When dinickel orthosilicate (Ni2SiO4) [Fd-3m, No. 227] (pressure: 10 GPa) is calculated with r²SCAN, the directional harmonic mean hole mass ⟨1/m_h*⟩⁻¹ is 1.352 m0 and the highest spin moment of any atom is 1.655 μB. Experiment gives Ni2SiO4 (Pnma) an ordered moment of 2.08 μB (for Ni, the larger of two sites' moments, at 2 K, by neutron diffraction, on a powder).
When TiMn2Fe5 [I4/mmm] (+3% biaxial strain in the (001) plane, other dimensions held) is calculated with r²SCAN (remark: doubtful), the DOS within ~0.2 eV of E_F is 0.798 states/eV per atom, the spin polarisation in the vicinity of the Fermi level is -55.72 %, the highest spin moment of any atom is 3.723 μB, the strain energy is 18.36 meV atom⁻¹ and the mean biaxial stress (tension positive) is 6.927 GPa.
We ran PBEsol on Mg2Pb5S5Se2 [Cm] (-3% uniaxial strain along [010], other dimensions held) and found that its calculated minimum direct energy gap is 0.535 eV.
We ran HSE06 on CdZn2STe2 [C222, No. 21] and found that its d_max from Zn to its first coordination shell is 2.678 Å.